GGA-PBE gives LaRe2Si2 in Imma a volume of 18.6 Å³/atom. In experiments on it, the volume is 18.08 Å³/atom (diffraction). PET-OMat, by classical dynamics at 300 K gives URhGe in P-62m (temperature: 1200) a linear thermal expansion at 300 K in dynamics under a universal potential of 13.1 10⁻⁶/K. r2SCAN+rVV10 gives Ra5Te4Se in I4/m a calculated least direct gap of 2.33 eV. r2SCAN+rVV10 predicts that K2CuBr2Cl2 in I4/mmm, no. 139 has a volume of 26.5 Å³/atom. HSE06 predicts that AgAuS2 in P42/mmc has a calculated least direct gap of 0.93 eV and a density of 6.90 g/cm³. r²SCAN predicts that LaCu2O4 in I41/a has a largest atomic moment of 0.56 μB. optB86b-vdW predicts that TlPd2Se3 in P-3m1, no. 164 has a volume of 22.7 Å³/atom. r2SCAN+U predicts that NiCr2O4 (nickel chromite) in Imma, no. 74 (remark: the magnetic order is undecided) has a net moment of 0.14 μB/atom. Experimentally, NiCr2O4 (phase not stated) has a saturation moment per atom of 0.043 μB (saturation magnetisation at low temperature). an optimally tuned hybrid (PBE-based) predicts that GaAlO3 in R-3, no. 148 has a tuned share of exact exchange at short range of 29.5 % and a spread of the Wannier function that it's tuned on of 1.00 Å². r2SCAN+rVV10 gives Mg2HgSb2 in P3m1, no. 156 a bulk modulus of 47 GPa. rev-vdW-DF2 predicts that SbSBr (antimony sulfobromide) in R-3m, no. 166 has a density of 4.58 g/cm³ and an energy above competing phases of 69 meV/atom. In the lab, SbSBr (Pnma) shows a density of 4.94 g/cm³ (298 K, X-ray). r2SCAN+U gives Cr2F5 (chromium(II,III) fluoride) in Cmmm, no. 65 a density of 1.37 g/cm³ and an energy above competing phases of 69 meV/atom.